PtTe2 (P-3m1), +2% biaxial strain in the (0001) plane, other dimensions held; PBEsol; theoretical band gap: 0.00 eV; vs experimental value: PtTe2 (layered 1T, P-3m1): band gap 0.5 eV (monolayer, scanning tunneling spectroscopy)
MnS2 (P63mc), -1.2% biaxial strain in the (0001) plane; r2SCAN+rVV10 (remark: doubtful); total energy per atom referenced to zero strain: 2.675 meV/atom